Simulation summary

rhombohedral Mo3 Nb1 (space group R-3m) by PBEsol => bulk resistivity × MFP, basal plane 8.190 10⁻¹⁶ Ω m², (ρλ)_c 7.580 10⁻¹⁶ Ω m²
B2 CoFe, -1% (001) biaxial strain by PBE => theoretical band gap 0.00 eV [experimental value: unstrained CoFe (phase not stated): band gap 0 eV (metallic, no gap)]
monoclinic Ge3 Si3 Sn2 (space group Pm) by PBE => ΔHf 0.12 eV/atom
tetragonal Lu1 S4 Ta1 (space group P-4m2) by revPBE => theoretical band gap 0.00 eV
rhombohedral Cu4 Ni1 (space group R-3m) by SCAN (remark: doubtful: it includes the strain energy of another functional's geometry) => ΔHf 0.02 eV/atom
tetragonal Mg3 O4 Zn1 (space group P4/mmm), at a pressure of 5 GPa by PBEsol => volumetric change -2.779 %
VTaO4 (space group I-4m2), -3% biaxial strain in the (110) plane, other dimensions held by PBEsol => near-Fermi-level density of states (DOS, window half-width ≈ 0.2 eV) 0.500 states/eV per atom, spin polarization ratio near the Fermi energy 90.39 %, maximum site-projected spin moment 1.690 Bohr magnetons, E_strain 27.00 meV atom⁻¹, average in-plane stress (tensile positive) -11.70 GPa
hexagonal Al1 C4 Si1 Ti6 (space group P-6m2), +3% biaxial (0001) strain at constant perpendicular cell length by r2SCAN (remark: doubtful: the average over energy may be far from the value at the Fermi level itself, and can even change the other way) => near-Fermi-level density of states (DOS, window half-width ≈ 0.4 eV) 0.308 states/eV per atom
trigonal Pb1 S6 Zn5 (space group P3m1), constrained to the HgZn5S6 lattice by HSE06+D3(BJ) => theoretical band gap 1.58 eV
ZnHg5S6 (space group Pm) by PBE+D3(BJ) => average volume per atom 24.9 A^3/atom
tetragonal I1 La1 Na1 Sb1 (space group P4/mmm) by PET-OMat-S (machine-learned potential) => polycrystalline shear modulus in the Voigt-Reuss-Hill approximation 17.64 GPa, VRH Young's modulus 45.35 GPa, elastic modulus C11 64.52 GPa, elastic modulus C12 37.64 GPa, elastic modulus C13 12.82 GPa, elastic modulus C33 64.35 GPa
tetragonal Mo1 O6 W1 (space group P4/n) by PET-OMat-S (machine-learned potential) (remark: without LO-TO splitting) => highest-frequency Γ mode without LO–TO splitting 983 cm⁻¹
sphalerite (ZnS), +1.5% (110) biaxial strain by PBEsol => E_strain 3.650 meV atom⁻¹, average in-plane stress (tensile positive) 2.159 GPa
orthorhombic CaBr2 by PW91 => average volume per atom 33.5 A^3/atom [experimental value: volume 32.74 Å³/atom (diffraction)]
tetragonal Al2 Bi1 O6 Sc1 (space group I-42m), at a pressure of 2.5 GPa by LDA => theoretical band gap 2.72 eV
Zn4Te3S (space group P-43m), -2.4% biaxial strain in the (001) plane, other dimensions held by rSCAN => me* 0.26 m_e